{"compound": "GeSe", "system": "sheet, -2% uniaxial strain in its plane, at right angles to a shortest lattice vector", "method": "r²SCAN", "ionization potential [eV]": 4.28}
{"compound": "hexagonal CoCuSn2", "space_group": "P-6m2", "method": "LDA", "volume [Å³ per atom]": 16.9}
{"compound": "monoclinic PtNiGeSi", "space_group": "P2_1/m", "system": "with the lattice vectors of PtPdGeSi", "method": "r²SCAN", "density of states within about 0.2 eV of the Fermi level [states/eV per atom]": 0.368}
{"compound": "In2AlP2As", "space_group": "P3m1", "method": "PET-OMat-S (machine-learned potential)", "remark": "without LO-TO splitting", "top optical phonon [cm⁻¹]": 361}
{"compound": "cubic KS4Cl", "space_group": "F-43m", "system": "external pressure of 4.5 GPa", "method": "PET-OMat-S (machine-learned potential)", "volume [Å³ per atom]": 28.9}
{"compound": "tetragonal TiSnS4", "space_group": "I-4", "system": "ε_[001] = +1.5%, uniaxial", "method": "GGA-PBEsol", "volume [Å³ per atom]": 24.9}
{"compound": "monoclinic Ga3AlAs4", "space_group": "Pm", "system": "(001) plane strained biaxially by +1%", "method": "GGA-PBEsol", "volume [Å³ per atom]": 23.4}
{"compound": "orthorhombic Ni3AgCu2Ge2", "space_group": "Pmm2", "method": "PET-OMat-S (machine-learned potential)", "energy of formation [eV per atom]": -0.03}
{"compound": "paraelectric lithium tantalate", "method": "HSE", "computed smallest direct gap [eV]": 4.874, "observed": "LiTaO3 (R3c): smallest direct gap 4.9 eV (298 K)"}
{"compound": "orthorhombic AlBN2", "space_group": "Cmm2", "method": "rev-vdW-DF2", "computed band gap [eV]": 2.35}
{"compound": "ZrSiS", "space_group": "P4/nmm", "system": "+2.4% biaxial strain in the (001) plane, other dimensions held", "method": "GGA-PBEsol", "remark": "without LO-TO splitting", "top optical phonon [cm⁻¹]": 335, "observed": "unstrained ZrSiS (tetragonal PbFCl-type, P4/nmm): highest zone-centre phonon 347 cm⁻¹ (single crystal, 300 K, Raman spectroscopy)"}
{"compound": "tetragonal Mn3Co6Ga2Si", "space_group": "I4/mmm", "method": "GGA-PBE", "density of states within about 0.4 eV of the Fermi level [states/eV per atom]": 0.467, "spin polarisation near the Fermi level [%]": 73.07, "largest spin moment on one atom [μB]": 2.734}